DFT results

Calculations on the (111) surface of vacancy-ordered double perovskite Cs2SnBr6 [Fm-3m] (18.7 Å film) with HSE06@PBE yield a theoretical electronic band gap of 2.53 eV.

With HSE06, we obtain for CuN3Si2 [Cmc2_1] a theoretical electronic band gap of 4.24 eV.

Calculations on AgIn4Ni [I422] with PBE yield a theoretical electronic band gap of 0.00 eV.

With HSE03, we obtain for CrCsF4 [P-62m] a theoretical electronic band gap of 4.07 eV.

With PBEsol, we obtain for tetragonal HfO2 a theoretical electronic band gap of 4.59 eV. As measured, HfO2 (monoclinic, P21/c) has a band gap of 6.0 eV (approximate).

With AM05, we obtain for HfNbO8VZr [I-4] a theoretical electronic band gap of 0.00 eV.

With PBEsol, we obtain for ordered Sc0.6Al0.4N [Immm] a theoretical electronic band gap of 0.49 eV.

Calculations on the (010) C2LaNi surface [Amm2] (9.1 Å film) with vdW-DF-cx yield a theoretical electronic band gap of 0.00 eV. Measurements on bulk C2LaNi (CeNiC2 type, Amm2) find a band gap of 0 eV (a metal, no gap).

Calculations on GeRu [Pm-3m] with LDA (VWN) yield a theoretical electronic band gap of 0.00 eV. Experiment gives GeRu (B20 cubic, P213) a band gap of 0.15 eV (ceramic, electrical resistivity).

With PBE, we obtain for CGe2Si6Sn3 [P3] (remark: doubtful: so small a gap may close between the k-points) a theoretical electronic band gap of 0.06 eV.

With rev-vdW-DF2, we obtain for a two-dimensional (2D) nanosheet of ClCrO [Pmmn] (2 layers) a theoretical electronic band gap of 0.63 eV. Experiment gives bulk ClCrO (Pmmn) a band gap of 2.8 eV.

Calculations on the (101) surface of Pt2Si [I4/mmm] (9.8 Å film) with rev-vdW-DF2 yield a theoretical electronic band gap of 0.00 eV.

Calculations on As2Be2Mg [P-3m1] with r2SCAN yield a theoretical electronic band gap of 0.86 eV.

Calculations on the (101) B2Ir2Zn surface [I4/mmm] (8.6 Å film) with LAK yield a theoretical electronic band gap of 0.00 eV.

With HSE06@PBE, we obtain for the (11-20) CdPbSSe surface [R3m] (4.0 Å film) a theoretical electronic band gap of 2.46 eV.

Calculations on ordered CuBr0.5Cl0.5 [Cm] with HSE06 yield a theoretical electronic band gap of 2.27 eV.